Calculated properties

Crystal & Symmetry & Case & measured & Functional & Remark & Result \\
\hline
Y6ZnGeN8 & P-42m & neutral Ge interstitial, 32-atom cell & - & HSE06 & - & computed maximum gap around the Fermi energy 1.362 eV; computed energy separation between the highest filled and lowest empty states 0.974 eV \\
ZrHf$_2$Se$_3$S$_3$ & Cm & - & - & HSE06+D3(BJ) & - & hole eff. mass (directional harmonic avg.) 0.639 m_e \\
Sc4Zn3Al & R-3m & (11-20) surface, 4.7 Å film & - & r2SCAN & - & electronic DOS in a window of about ±0.2 eV centered on the Fermi energy 1.236 states/eV per atom \\
MnPt3 & P63/mmc & - & MnPt3 (Pm-3m): ordered moment 3.6 μB (for Mn, 77 K, neutron diffraction with magnetization) & HISS & - & electronic DOS in a window of about ±0.4 eV centered on the Fermi energy 0.373 states/eV per atom; near-E$_F$ spin polarization -20.98 %; highest spin magnetic moment among all atomic sites 4.425 Bohr magnetons \\
Ti$_6$In$_2$N (titanium indium nitride) & P$\bar{3}$m1 & (10$\bar{1}$0) slab, 20.4 Å film & - & r2SCAN & - & specific surface energy 1.7 J/m2 \\
CaRuNiSi$_2$ (calcium ruthenium nickel silicide) & I$\bar{4}$m2 & (100) slab, 7.9 Å film & - & BEEF-vdW & - & WF 4.3 eV \\
Sn$_2$Ge$_6$Se$_3$STe$_4$ & Pm & - & - & PET-OMat-S (machine-learned potential) & - & isotropic aggregate V$_S$ 1.774 km/s; θ$_D$ from the mean sound velocity 195.5 K \\
Y$_2$ZrP$_3$ (yttrium zirconium phosphide) & I4/mmm & (100) slab, 7.7 Å film & - & HSE06 & doubtful: it includes the strain energy of another functional's geometry & specific surface energy 1.5 J/m2 \\
Ca5Pd4Ag & P4/mmm & - & - & r2SCAN & - & volume per atom 22 Å³/atom \\
Zn$_2$SiF$_8$(010) & C2/m & 9.7 Å film & - & AM05 & - & IP 8.1 eV \\
ZrMo$_3$S$_5$Te$_3$ & P3m1 & - & - & r2SCAN+D3(BJ) & - & electronic DOS in a window of about ±0.4 eV centered on the Fermi energy 0.203 states/eV per atom; near-E$_F$ spin polarization 24.24 %; highest spin magnetic moment among all atomic sites 0.340 Bohr magnetons \\
CaMg$_8$ intermetallic & I4/mmm & Li incorporated on the Mg sublattice (next to 1 Ca and 11 Mg), 1 in 24 & - & r2SCAN & - & substitutional energy 0.0 eV \\